DFT results

N12-SX predicts that the (11-20) face of Cl2 I1 K3 [P-3m1] (4.6 Å thick film) has a calculated band gap of 4.71 eV.
HSE gives Nb1 Pd12 Ta1 Zn2 [I4/mmm] a calculated band gap of 0.00 eV.
HSE predicts that Ge3 Si2 Sn1 [Cmc21] (remark: doubtful) has a calculated band gap of 0.22 eV.
HISS predicts that the (110) face of ordered Mg0.5Cd0.5Te [Pmn21] (11.9 Å thick film) has a calculated band gap of 2.93 eV.
HSE06+D3(BJ) predicts that a sheet of Mo2 Nb2 S10 W1 [Cm] (2-layer stack) has a calculated band gap of 0.00 eV.
In the lab, Ge1 O2 (rutile, P42/mnm) shows a band gap of 4.68 eV (10 K, optical absorption). r²SCAN gives Ge1 O2 [C2/m] a calculated band gap of 3.09 eV.
HSE12s predicts that VMoPt12Pd2 [I4/mmm] has a calculated band gap of 0.00 eV.
N12 gives Hf2 In1 Rh2 [P4/mbm] a calculated band gap of 0.00 eV.
v2-sregTM predicts that the (100) face of B1 Ca1 Co2 P1 [I4mm] (3.6 Å thick film) has a calculated band gap of 0.00 eV.
r²SCAN predicts that InSbSnS [R3m] has a calculated band gap of 0.00 eV.
HSE gives Au3 Co2 Ti3 [P-62m] a calculated band gap of 0.00 eV.
HSE gives As2 Au3 K1 Na2 [R-3m] a calculated band gap of 0.75 eV.
HSE gives the (010) face of Ga1 O1 [Immm] (6.0 Å thick film) a calculated band gap of 3.17 eV.
HSE predicts that Al4 Ga1 N2 P3 [I-4m2] has a calculated band gap of 0.63 eV.
rVV10 predicts that CrTeBr [P-1] has a calculated band gap of 0.43 eV.
GGA-PBEsol predicts that a (110) film of CaYPt2 (about 10 Å thick (on the ordered crystal's own axes), with Ba for the outermost Ca) has a calculated band gap of 0.00 eV.
EV93 predicts that the (010) face of Mo4 Ta1 Ti1 [Cmmm] (4.8 Å thick film) has a calculated band gap of 0.00 eV.
As measured, bulk TiSe2 (1T, normal state (1x1x1), P-3m1) has a band gap of 0.08 eV (300 K, ARPES). HSE gives the (001) surface of TiSe2 [Fd-3m] (7.5 Å film) a calculated band gap of 0.49 eV.
HISS gives the (100) surface of MnFe3PtNi3 [Imm2] (8.9 Å film) a calculated band gap of 0.00 eV.
HSE gives the (11-20) surface of Ir2Cu3Al3 [P3m1] (6.2 Å film) a calculated band gap of 0.00 eV.
GGA-PBEsol gives the (001) face of Al1 Ca1 Ga1 Ir1 [C2/m] (21.3 Å thick film) a calculated band gap of 0.00 eV.
HSE gives the (110) face of Bi1 Ga1 Sn1 [I4mm] (12.2 Å thick film) a calculated band gap of 0.00 eV.
vdW-DF3-opt2 gives the (100) surface of YNbN2 [Pnma] (14.0 Å film) a calculated band gap of 0.00 eV.
PBEsol+DMFT predicts that the (010) face of Fe1 Mn1 S3 [P21/m] (9.7 Å thick film) has a calculated band gap of 0.00 eV.
GGA-PBEsol predicts that Ag1 Ga1 In1 Na1 Te4 [I-4] has a calculated band gap of 0.19 eV.
GGA-PBEsol predicts that TaWN [P4/nmm] has a calculated band gap of 0.00 eV.
HSE gives a (0001) film of Co1 Cu4 (slab thickness ca. 10 Å, Miller indices {111} referred to the underlying cubic lattice) a calculated band gap of 0.00 eV.
r²SCAN gives Al1 C1 Fe1 La2 [P4/mmm] a calculated band gap of 0.00 eV.
As measured, Cd1 Te1 (phase not stated) has a band gap of 1.44 eV (298 K, one of two polymorphs). GGA-PBEsol gives Cd1 Te1 [P42/mnm] a calculated band gap of 0.78 eV.
HSE predicts that a (010) film of Li2 O3 Pb1 (approximately 14 Å thick, with Zr on the outermost Pb sites) has a calculated band gap of 1.84 eV.
HSE predicts that Au3 Sb2 [Ibam] has a calculated band gap of 0.00 eV.
HSE predicts that the (100) surface of Pd2Al [Pnma] (10.8 Å film) has a calculated band gap of 0.00 eV.